Calculated properties

hexagonal TaC (No. 189); HSE06 hybrid DFT (remark: without LO-TO splitting); highest Γ-point phonon frequency 847 cm⁻¹
trigonal Ti2Ta3WC3 (No. 156); DFT (PBEsol) (remark: without LO-TO splitting); highest Γ-point phonon frequency 671 cm⁻¹
trigonal CaSr2Sb2 (No. 164); PET-OMAD-S (machine-learned potential) (remark: without LO-TO splitting); highest Γ-point phonon frequency 144 cm⁻¹
ScAlO3 (R-3c); r²SCAN+D3(BJ)-ATM (remark: without LO-TO splitting); highest Γ-point phonon frequency 779 cm⁻¹
tetragonal Ti3MoCuNi (No. 139), -1% equibiaxial strain in (110); CHGNet 0.3.0 (machine-learned potential) (remark: without LO-TO splitting); highest Γ-point phonon frequency 192 cm⁻¹
Pt2Mo-type MoNi2 (No. 71), -3% equibiaxial strain in (001); r2SCAN meta-GGA (remark: without LO-TO splitting); highest Γ-point phonon frequency 285 cm⁻¹
tetragonal CsRbAu2 (No. 123); r2SCAN meta-GGA (remark: without LO-TO splitting); highest Γ-point phonon frequency 87 cm⁻¹
cubic ZnZrIrNi (No. 216), same cell size and shape as MgZrIrNi; DFT (PBEsol) (remark: without LO-TO splitting); highest Γ-point phonon frequency 198 cm⁻¹
rhombohedral YNaSTe (No. 160), same cell size and shape as YInSTe; HSE06 hybrid DFT (remark: without LO-TO splitting); highest Γ-point phonon frequency 247 cm⁻¹
BaAu3 (R-3m); PET-OMat-S (machine-learned potential) (remark: without LO-TO splitting); highest Γ-point phonon frequency 118 cm⁻¹
SC16 AlAs; r2SCAN meta-GGA (remark: without LO-TO splitting); highest Γ-point phonon frequency 364 cm⁻¹; vs experimental value: AlAs (zinc blende, F-43m): highest zone-centre phonon = 363 cm⁻¹ (Raman)
cubic Cu3GeN (No. 221); DFT (PBEsol) (remark: without LO-TO splitting); highest Γ-point phonon frequency 479 cm⁻¹
cubic MgPo (No. 216); SOGGA11 (remark: without LO-TO splitting); highest Γ-point phonon frequency 211 cm⁻¹
BaZnAl3 (I-4m2); HSE06 hybrid DFT (remark: without LO-TO splitting); highest Γ-point phonon frequency 310 cm⁻¹
monoclinic Na2Pb2Se3 (No. 12); DFT (PBEsol) (remark: without LO-TO splitting); highest Γ-point phonon frequency 197 cm⁻¹
monoclinic CsRbBi2S4 (No. 5); PET-OMat-S (machine-learned potential) (remark: without LO-TO splitting); highest Γ-point phonon frequency 298 cm⁻¹
tetragonal BeZnTe2 (No. 122); DFT (PBEsol) (remark: without LO-TO splitting); highest Γ-point phonon frequency 480 cm⁻¹
tetragonal Mg2ZnN2 (No. 139), -2% strain applied along the [100] axis; DFT (PBEsol) (remark: without LO-TO splitting); highest Γ-point phonon frequency 717 cm⁻¹
orthorhombic Sc3As2S (No. 71), under 15 GPa; PET-MAD-S 1.6 (machine-learned potential) (remark: without LO-TO splitting); highest Γ-point phonon frequency 346 cm⁻¹
triclinic Ru3As7P5 (No. 1), +1% strain applied along the [010] axis; r2SCAN meta-GGA (remark: without LO-TO splitting); highest Γ-point phonon frequency 425 cm⁻¹
fluorite-type AuAl2, biaxially strained by +2.4% in the (001) plane, cell otherwise fixed; r2SCAN meta-GGA (remark: without LO-TO splitting); highest Γ-point phonon frequency 250 cm⁻¹
tetragonal YPdHgGe2 (No. 119); MACE-MPA-0 (machine-learned potential) (remark: without LO-TO splitting); highest Γ-point phonon frequency 242 cm⁻¹
orthorhombic Y2ZrScP2 (No. 71); HSE06 hybrid DFT (remark: without LO-TO splitting); highest Γ-point phonon frequency 264 cm⁻¹
trigonal Hf2ZrS4Se2 (No. 156); rVV10 (remark: without LO-TO splitting); highest Γ-point phonon frequency 316 cm⁻¹